{"compound": "Co3Cs2F12Li", "space_group": "C2/m", "method": "PBE+U", "magnetic moment [μB/atom]": 0.22}
{"compound": "S7SeSn3V", "space_group": "P3m1", "method": "DFT (LDA)", "magnetic moment [μB/atom]": 0.09}
{"compound": "MnSiN2", "space_group": "Pna21", "system": "-1% biaxial strain in the (010) plane", "method": "DFT-PBEsol", "magnetic moment [μB/atom]": 0.00}
{"compound": "TaVO4", "space_group": "Cmmm", "system": "at 5 GPa", "method": "DFT-PBE", "magnetic moment [μB/atom]": 0.33}
{"compound": "vanadium(II) oxide", "space_group": "I4/mmm", "system": "+3.6% shear strain between [110] and [001]", "method": "DFT (LDA)", "magnetic moment [μB/atom]": 0.00}
{"compound": "ZrCoH3", "space_group": "Cmcm", "method": "DFT-PBE", "magnetic moment [μB/atom]": 0.15}
{"compound": "AgCo2Ni", "space_group": "Pmm2", "method": "DFT-PBE", "magnetic moment [μB/atom]": 1.01}
{"compound": "CaCo4O8", "space_group": "R-3m", "method": "PW91", "magnetic moment [μB/atom]": 0.15}
{"compound": "B2Li2Ni2O7", "space_group": "P-31c", "method": "PBE+U", "magnetic moment [μB/atom]": 0.00}
{"compound": "CoHg2MgO4", "space_group": "Cm", "method": "DFT (r2SCAN)", "magnetic moment [μB/atom]": 0.00}
{"compound": "nickel", "space_group": "Fm-3m", "method": "DFT (r2SCAN)", "magnetic moment [μB/atom]": 0.72, "measured": "saturation moment per atom 0.62 μB (experimental value quoted from the CRC Handbook)"}
{"compound": "AlBi2FeO6", "space_group": "I4/m", "method": "DFT (LDA)", "magnetic moment [μB/atom]": 0.10}
{"compound": "LuV2Co2B", "space_group": "Cmm2", "method": "DFT-PBE", "magnetic moment [μB/atom]": 0.00}
{"compound": "InNi2", "space_group": "P63/mmc", "system": "on the lattice of Cu2In", "method": "DFT-PBE", "magnetic moment [μB/atom]": 0.00}
{"compound": "LuNi2O4", "space_group": "C2/m", "method": "DFT (r2SCAN)", "magnetic moment [μB/atom]": 0.54}
{"compound": "Fe2AlO4 spinel", "space_group": "Fd-3m", "method": "DFT-PBE", "magnetic moment [μB/atom]": 1.29}
{"compound": "CuFe2Se4", "space_group": "Fd-3m", "method": "HSE03", "magnetic moment [μB/atom]": 0.27}
{"compound": "FeMnNiPt", "space_group": "Pmmm", "method": "r²SCAN+rVV10", "magnetic moment [μB/atom]": 0.00}
{"compound": "B4Cd3Co3O12", "space_group": "R3", "method": "DFT (r2SCAN)", "magnetic moment [μB/atom]": 0.14}
{"compound": "L12 PtNi3", "space_group": "Pm-3m", "system": "at 4 GPa", "method": "DFT-PBE", "magnetic moment [μB/atom]": 0.59, "measured": "PtNi3 (Cu3Au type, Pm-3m) at ambient pressure: saturation moment per atom 0.415 μB (0 K, ordered state)"}
{"compound": "Ba2LaRuO6", "space_group": "P-1", "method": "DFT-PBEsol", "magnetic moment [μB/atom]": 0.30}
{"compound": "Al2BiO6Ru", "space_group": "R3", "method": "DFT-PBE", "magnetic moment [μB/atom]": 0.10}
{"compound": "CaCo5HfNi5", "space_group": "Cmm2", "method": "DFT-PBE", "magnetic moment [μB/atom]": 0.67}
{"compound": "FeNi2Pt", "space_group": "Pmmm", "method": "AM05", "magnetic moment [μB/atom]": 1.07}
{"compound": "FeGe2Ni", "space_group": "Pmc21", "method": "DFT-PBEsol", "magnetic moment [μB/atom]": 0.30}
{"compound": "LaCeCu2Sn2", "space_group": "P-6m2", "method": "RPBE", "magnetic moment [μB/atom]": 0.15}
{"compound": "Cr2P2Pt3", "space_group": "C2/c", "method": "DFT-PBE", "magnetic moment [μB/atom]": 0.71}
{"compound": "Sr2MnAlO5", "space_group": "Ima2", "method": "PBE+U", "magnetic moment [μB/atom]": 0.44}
{"compound": "calcite-type chromium orthoborate", "system": "spins alternating (0001) planes", "method": "DFT-PBEsol", "magnetic moment [μB/atom]": 0.00}
{"compound": "B2Co2FeNi", "space_group": "Cm", "system": "+1% biaxial strain in the (001) plane", "method": "DFT-PBE", "remark": "doubtful", "magnetic moment [μB/atom]": 0.76}
{"compound": "Bi2Co3In2Pd3", "space_group": "Pmm2", "method": "PBE+rVV10L", "magnetic moment [μB/atom]": 0.26}
{"compound": "cobalt(II) aluminate", "space_group": "Fd-3m", "method": "DFT (LDA)", "magnetic moment [μB/atom]": 0.00}